First-principles data

## γ-Mg2SiO4, -3.6% biaxial strain in the (001) plane
optPBE-vdW results
atomic volume: 9 Å³ per atom
lab value: unstrained Mg2SiO4 (Fd-3m): volume = 9.36 Å³/atom (diffraction)

## ordered In0.5Ga0.5S0.75Se0.25 in P3m1, at 3 GPa
PET-MAD-S 1.6+D3(BJ) (machine-learned potential) results
atomic volume: 23 Å³ per atom